{"formula": "Rh₂NiAgAl₁₂", "sg": "I4/mmm", "case": "at 8 GPa", "xc": "PBE", "calculated band gap [eV]": 0.0}
{"formula": "h-BN", "sg": "P6₃/mmc", "case": "at 4.5 GPa", "xc": "HSE06@PBE", "calculated band gap [eV]": 4.4, "measured": "BN (hexagonal, P63/mmc) at ambient pressure: band gap = 6.4 eV (approximate)"}
{"formula": "GaAlSb2", "sg": "Cm", "xc": "HSE06@PBE", "calculated band gap [eV]": 1.2}
{"formula": "HfGeN2", "sg": "P4/mmm", "xc": "LDA", "calculated band gap [eV]": 0.0}
{"formula": "La2MoSbSe2", "sg": "P-4m2", "xc": "LDA", "calculated band gap [eV]": 0.0}
{"formula": "ordered In₀.₅Sc₀.₂₅Al₀.₂₅N", "sg": "I4̄", "case": "on the lattice of In2GaAlN4", "xc": "WC", "calculated band gap [eV]": 2.0}
{"formula": "ZnY₆SiN₈", "sg": "Pm", "xc": "PBE", "calculated band gap [eV]": 1.3}
{"formula": "Zn₃GeO₄", "sg": "Cm", "xc": "PBEsol", "calculated band gap [eV]": 0.0}
{"formula": "In₂AlP₂As", "sg": "P3m1", "xc": "PBEsol", "calculated band gap [eV]": 0.6}
{"formula": "Nb₄TiCN₄", "sg": "R3m", "xc": "HSE06", "calculated band gap [eV]": 0.0}
{"formula": "ordered VWSn₀.₂₅Si₀.₇₅", "sg": "P4̄3m", "case": "on the lattice of V4Co4SnSi3", "xc": "PBE", "calculated band gap [eV]": 0.0}
{"formula": "TlPbI3", "sg": "Pm-3m", "case": "at 6 GPa", "xc": "PW91", "calculated band gap [eV]": 0.3, "measured": "TlPbI3 (Cmcm) at ambient pressure: band gap = 2.3 eV"}
{"formula": "Li2GeWO6", "sg": "R-3", "case": "+1.2% biaxial strain in the (10-10) plane", "xc": "HSE06@PBE", "calculated band gap [eV]": 4.1}
{"formula": "RbVCrO₆", "sg": "Imma", "xc": "HSEsol", "calculated band gap [eV]": 1.5}
{"formula": "WZ AlAs", "xc": "PBE", "calculated band gap [eV]": 1.8, "measured": "AlAs (zinc blende, F-43m): band gap = 2.2 eV (300 K)"}
{"formula": "ordered In₀.₅Ga₀.₅S", "sg": "P6̄m2", "case": "+0.75% biaxial strain in the (0001) plane", "xc": "HSE06@PBE", "calculated band gap [eV]": 1.7}
{"formula": "rutile SnO₂", "case": "+1.5% biaxial strain in the (001) plane", "xc": "HSE06@PBE", "calculated band gap [eV]": 2.2, "measured": "SnO2 (P42/mnm): band gap = 3.6 eV (n-type)"}
{"formula": "Fe", "sg": "I4/mmm", "case": "-3.6% biaxial strain in the (110) plane", "xc": "PBEsol", "calculated band gap [eV]": 0.0, "measured": "unstrained Fe (Im-3m): band gap = 0 eV (a metal, no gap)"}
{"formula": "ordered In₀.₂₅Al₀.₇₅P", "sg": "P3m1", "case": "+2% biaxial strain in the (11-20) plane", "xc": "PBEsol0", "calculated band gap [eV]": 2.6}
{"formula": "C15 HfV2", "sg": "Fd-3m", "xc": "TPSS", "calculated band gap [eV]": 0.0, "measured": "band gap = 0 eV (C15 Laves (MgCu2 type), a metal, no gap)"}
{"formula": "LaScTa₂S₈", "sg": "Cm", "xc": "PBE", "calculated band gap [eV]": 0.8}
{"formula": "TiSnO₄", "sg": "Pmn2₁", "xc": "rSCAN", "calculated band gap [eV]": 2.3}
{"formula": "Fe₆Co₆PtNi", "sg": "P4mm", "case": "+1% biaxial strain in the (100) plane, other dimensions held", "xc": "PBE", "calculated band gap [eV]": 0.0}
{"formula": "ordered Zn₂Ge₀.₅Si₀.₅O₄", "sg": "P3m1", "xc": "r²SCAN", "calculated band gap [eV]": 2.6}
{"formula": "ScRh6C2Te2", "sg": "Pm", "xc": "PBE", "calculated band gap [eV]": 0.0}
{"formula": "Mg4TeSeS2", "sg": "Cm", "xc": "revPBE", "calculated band gap [eV]": 2.1}
{"formula": "Sc₈P₃I₃", "sg": "C2/m", "case": "-1.5% uniaxial strain along [001]", "xc": "LDA", "calculated band gap [eV]": 0.0}
{"formula": "MgGa2S2Se2", "sg": "C2", "case": "+0.75% biaxial strain in the (001) plane", "xc": "HSE06@PBE", "calculated band gap [eV]": 3.2}
{"formula": "TaPbS₂", "sg": "P6₃/mmc", "case": "-2.4% biaxial strain in the (0001) plane, other dimensions held", "xc": "PBE", "calculated band gap [eV]": 0.0, "measured": "unstrained TaPbS2 (P63/mmc): band gap = 0 eV (a metal, no gap)"}
{"formula": "Rb₂ZrCl₆", "sg": "Fm3̄m", "case": "on the lattice of Cs2ZrCl6", "xc": "r²SCAN", "calculated band gap [eV]": 4.1}
{"formula": "In3SbBi2", "sg": "Pmm2", "xc": "PBE", "calculated band gap [eV]": 0.0}
{"formula": "ordered ZnSe₀.₂₅S₀.₂₅Te₀.₅", "sg": "P2/m", "xc": "HSEsol", "calculated band gap [eV]": 0.0}